Calculated properties

Q: What does PET-MAD-S 1.6 (machine-learned potential) give for Hg4 Po1 Te3 [Pm-3m]?
A: The transverse elastic wave velocity in the polycrystal is 1.353 km s⁻¹ and the Debye temperature from elastic constants is 147.5 K.

Q: What does hybrid DFT (HSE06) give for Rh1 Sb1 Y1 [F-43m]?
A: The density of states N(E) averaged over approximately E_F ± 0.4 eV is 0.707 states/eV per atom.

Q: What does HSE06+D3 give for a 2D form of ordered SnS1.5Se0.5 [P-1] (1 layer) (remark: doubtful)?
A: The hole eff. mass (directional harmonic avg.) is 0.463 m0.

Task: estimate the OFR2 result for Cu1 O1 P1 U1 [P4/nmm].
Answer: density of states N(E) averaged over approximately E_F ± 0.2 eV 0.888 states/eV per atom, electron spin polarization in an energy window around E_F 92.01 % and largest local spin magnetic moment μ_spin 1.954 Bohr magnetons
In the lab, it shows an ordered moment of 2.42 μB (for U, 2 K, neutron powder diffraction).

Task: estimate the MACE-MPA-0 (machine-learned potential) result for Fe6 Ni4 Pd1 Pt3 [P1].
Answer: formation enthalpy -0.10 eV per atom

Task: estimate the DFT (PBEsol) result for Ge substituting for Sn in Cu3Sn [P63/mmc] (1 in 6).
Answer: density of states N(E) averaged over approximately E_F ± 0.4 eV 0.277 states/eV per atom

Q: What does DFT (r2SCAN) give for the (110) surface of Ta5W4Al [P4/mmm] (9.2 Å film)?
A: The WF is 4.88 eV.

Task: estimate the DFT (r2SCAN) result for a (001) slab of Br6 K2 Os1 [C2/m] (5.9 Å film).
Answer: largest local spin magnetic moment μ_spin 1.408 Bohr magnetons

Task: estimate the PBEsol+DMFT result for As at the Cu position (As_Cu) in L12 PdCu3 [Pm-3m] (8.33% As).
Answer: largest local d moment surviving at long times in the paramagnet 0.013 Bohr magnetons and largest instantaneous d-electron local moment 0.635 Bohr magnetons

Task: estimate the DFT-LDA result for a (100) slab of Cr1 Ir2 Rh1 [I4/mmm] (7.5 Å film).
Answer: magnetization M 0.29 Bohr magnetons per atom

Task: estimate the MACE-MPA-0 (machine-learned potential) result for Al4 As2 Ga1 Sb3 [Cm].
Answer: formation enthalpy -0.26 eV per atom

Q: What does DFT (r2SCAN) give for P at the Se position (P_Se) (3-fold site) in Co4 In1 Se8 [I-4m2] (1 in 16)?
A: The substitutional energy is 0.40 eV.